Calculated properties

Calculations on alpha-Sr3P2O8 [R-3m] (+2% uniaxial strain along [11-20], other dimensions held) with LAK yield an electron band mass of 0.45 mₑ.

With MACE-MPA-0 (machine-learned potential), we obtain for alpha-GaAsO4 a formation energy of -1.65 eV per atom. Measurements on it find a formation enthalpy of -240.6 kcal/mol (298 K).

Calculations on BaTeSe [Fmmm, No. 69] with PET-OMat-S (machine-learned potential) yield a formation energy of -1.25 eV per atom.

Calculations on PbBr2 [P42/mnm, No. 136] (+1% biaxial strain parallel to (001)) with DFT-r2SCAN yield an electron band mass of 0.33 mₑ.

With DFT-PBEsol, we obtain for VTaO4 [Cmmm, No. 65] a magnetic moment of 0.32 μ_B/atom.

Calculations on Fe2CoNi [Pmmm] (-2% biaxial strain in the (001) plane) with PET-OMat-S (machine-learned potential) yield a strain energy per atom of 12.39 meV per atom and a mean in-plane normal stress in the tension-positive convention of -10.30 GPa.

Calculations on TiNiSi4 [F222] (at 20 GPa) with PET-MAD-S 1.6 (machine-learned potential) yield a V/N of 11.6 Å^3/atom.

Calculations on ordered AlP0.5As0.5 [R3m, No. 160] (+3% uniaxial strain parallel to [0001]) with PET-OMAD-S (machine-learned potential) yield a V/N of 22.0 Å^3/atom.

Calculations on LiNbO3 [R-3c] (at 16 GPa) with DFT-PBEsol yield a calculated band gap Eg of 2.72 eV. Experimentally, LiNbO3 (R3c) at ambient pressure has an optical gap of 3.78 eV.

With WC, we obtain for Ti2Ta2NbCo5 [P4/mmm, No. 123] (-1.5% biaxial strain parallel to (110)) an electronic DOS in a window of about ±0.2 eV centered on the Fermi energy of 1.149 states/eV per atom.

With revTPSS, we obtain for YAl2BN4 [P3m1] a directionally averaged hole effective mass (harmonic mean) of 0.674 mₑ.

With DFT-HSE06, we obtain for BaVSe3 [P63/mmc, No. 194] (FM state) a magnetic moment of 0.20 μ_B/atom.

With SevenNet-l3i5 (machine-learned potential), we obtain for Mg3CTe [Pm-3m, No. 221] (-2.4% biaxial strain parallel to (001)) a V/N of 17.5 Å^3/atom.

Calculations on FeSi [P63/mmc, No. 194] (NiAs-type before relaxation) with DFT-PBEsol yield a V/N of 10.9 Å^3/atom.

With DFT-PBEsol, we obtain for cubic Laves phase NaAu2 a lattice constant a of 7.841 Å, a density ρ of 11.49 g/cc, a mean NN distance of 2.932 Å, a shortest center-to-vertex distance in the Au coordination polyhedron of 2.772 Å and a maximum distance from Au to its first-shell neighbors of 2.772 Å. In experiments on NaAu2 (Fd-3m), a = 7.81 Å (Cu2Mg type (C15)).

With DFT-PBE, we obtain for tetragonal SrTiO3 [I4/mcm, No. 140] ((001) plane strained biaxially by -3.6%, remaining dimensions unchanged) a softest optical mode frequency at q = 0 (negative if unstable) of -90.05 cm⁻¹, a one-third of the trace of the high-frequency dielectric tensor of 6.244, a direction-averaged n(0) of 2.499 and a birefringence (ne − no) of -0.019. Measurements on unstrained SrTiO3 (Pm-3m) find an electronic permittivity of 6.1 (from refractive index squared) and a refractive index of 2.402 (at 600 nm, minimum deviation in a prism). Measurements on unstrained SrTiO3 (phase not stated) find a size of the birefringence of 0.0024 (single crystal, fully 18O-substituted, approximate low-temperature maximum, under 1.40 kV/cm along [110], rotating analyzer).

With DFT-PBE, we obtain for AuSiAs [F-43m, No. 216] (remark: without LO-TO splitting) a highest-frequency Γ mode without LO–TO splitting of 163 cm⁻¹.

With DFT (LDA), we obtain for Ge9C [R3m, No. 160] an electronic DOS in a window of about ±0.2 eV centered on the Fermi energy of 0.077 states/eV per atom.

Calculations on BaAl2Si2 [Pnma, No. 62] with DFT-r2SCAN yield an electronic DOS in a window of about ±0.4 eV centered on the Fermi energy of 0.092 states/eV per atom.

Calculations on cubic double perovskite Sr2AlSbO6 (+0.75% uniaxial strain parallel to [110]) with LAK yield a strain energy per atom of 0.538 meV per atom and a longitudinal stress in uniaxial tension (+) or compression (−) of 2.199 GPa.

Calculations on Al3PAs2 [Imm2, No. 44] (+2% uniaxial strain parallel to [010]) with DFT-r2SCAN yield an electron band mass of 0.33 mₑ.

Calculations on SrV2Sb2O7 [R32, No. 155] with PBE+U yield a formation energy of -2.27 eV per atom.

Calculations on VN [P63mc, No. 186] (+0.5% biaxial strain parallel to (0001)) with optB88-vdW yield a V/N of 10.8 Å^3/atom. Experimentally, unstrained VN (Fm-3m) has a volume of 8.82 Å³/atom (293 K, diffraction).

With DFT-PBEsol, we obtain for Cd2MnO4 [Fmmm, No. 69] a lattice constant a of 5.141 Å, a lattice parameter b of 5.143 Å, a cell parameter along the c axis of 11.90 Å, a density ρ of 7.254 g/cc and a mean NN distance of 1.966 Å.